Computed values

At the r2SCAN level, hcp iridium (remark: without LO-TO splitting) shows a highest phonon wavenumber at q = 0 (without LO–TO splitting) of 193 1/cm.
At the LDA level, Ti2IrCu [P21/m] shows a mean density of states in a window of roughly ±0.2 eV centred on EF of 0.895 states/eV per atom.
According to PBE0, silver chromium disulfide [R3m, #160] has a largest local magnetic moment (spin contribution) of 2.776 Bohr magnetons. Measurements on it find an ordered moment of 2.66 μB (for Cr, 1.5 K, neutron powder diffraction).
At the PBE+D3(BJ) level, Sn4S5Se3 [P3m1] (+1% biaxial strain in the (0001) plane) shows a strain along the (0001) plane normal of -0.866 %.